MACE-MPA-0 (machine-learned potential) predicts that Ge₄Ni₂PtRu (space group Pm) has a heat of formation of -0.34 eV/atom.
DFT-PBE gives Mg₃SSe₂ (space group P3m1) a single-crystal elastic constant C13 of 31.33 GPa, a single-crystal elastic constant C33 of 83.30 GPa, a single-crystal elastic constant C44 of 14.81 GPa, a VRH Poisson's ratio of 0.340, a polycrystalline longitudinal sound velocity of 5.012 km/s and a transverse elastic wave velocity in the polycrystal of 2.468 km/s.
MACE-MPA-0 (machine-learned potential) gives STe₂Y₂ (space group P6̄m2) a G_Hill of 15.84 GPa, an isotropic Young's modulus in the Voigt–Reuss–Hill (VRH) scheme of 42.48 GPa, a single-crystal elastic constant C11 of 72.39 GPa, a single-crystal elastic constant C12 of 47.40 GPa, a single-crystal elastic constant C13 of 10.18 GPa and a single-crystal elastic constant C33 of 120.8 GPa.
DFT-PBEsol gives Ag2CuIn (space group P3m1) (+0.75% biaxial strain in the (0001) plane) an out-of-plane strain ε_⊥ for the (0001) orientation of -0.782 %.
TPSS gives AuLuSn (space group P6₃mc) (at 6 GPa) a DOS at E_F of 0.157 states/eV per atom.
PET-MAD-S 1.6 (machine-learned potential) gives HfO₈Ti₂W (space group Pmm2) (+1.5% biaxial strain in the (001) plane) (remark: doubtful: it relaxed to a cell whose proportions differ from the given one's by over 8%) an elastic strain energy of 1.549 meV per atom and a half-trace of the in-plane stress tensor (compression negative) of 1.096 GPa.
DFT (r2SCAN) predicts that C₆Ta₅Zr (space group P3̄m1) has an average DOS within approximately ±0.4 eV of the Fermi level of 0.287 states/eV per atom.
EAM (force field) predicts that Au (gold) (space group Fm3̄m) (-1.6% uniaxial strain along [001]) has an elastic strain energy of 0.501 meV per atom and an applied uniaxial stress (σ > 0 for tension) of -0.512 GPa.
DFT-PBEsol predicts that As₂NaSn₂ (space group R3̄m) (+1% biaxial strain in the (0001) plane) has an out-of-plane strain ε_⊥ for the (0001) orientation of -0.785 %.
PBE+U gives CrTaO₄ (chromium tantalate) (space group I4₁md) a theoretical band gap of 3.04 eV. Experiment gives CrTaO4 (alloy, P42/mnm) a band gap of 2.82 eV (UV-vis diffuse reflectance).
LDA (VWN) predicts that SrZrO₃ (SZO) (space group R3m) has a theoretical band gap of 3.43 eV.
DFT-PBEsol predicts that CoGeNiSi (space group Pm) (+2.25% shear strain between [001] and [010]) has an average DOS within approximately ±0.2 eV of the Fermi level of 0.379 states/eV per atom, an elastic strain energy of 2.027 meV per atom and a shear stress of 2.361 GPa.
DFT-PBE predicts that vacancy-ordered double perovskite rubidium hexachlorotellurate (space group Fm3̄m) has an average ε_∞ of 3.094, a mean long-wavelength refractive index of 1.759, a birefringence (n_e − n_o) of 0.000 and a lowest zone-center optical phonon frequency (negative if imaginary) of -27.53 1/cm. When it is measured, the refractive index is 1.867 (K2PtCl6 type, at 589 nm).
DFT (LDA) gives WS₂ (tungsten disulfide) (space group P6₃/mmc) (+2% uniaxial strain along [11-20]) a lowest zone-center optical phonon frequency (negative if imaginary) of 27.48 1/cm.
DFT-PBEsol predicts that HfO₆Pb₂Ti (space group I4mm) has an average volume per atom of 13.1 Å3/atom.
PBEsol+D3 predicts that alpha-quartz silica (space group P3₁21) has a heat of formation of -2.85 eV/atom. As measured, it has a formation enthalpy of -910.6 kJ/mol (298.15 K, CODATA key value).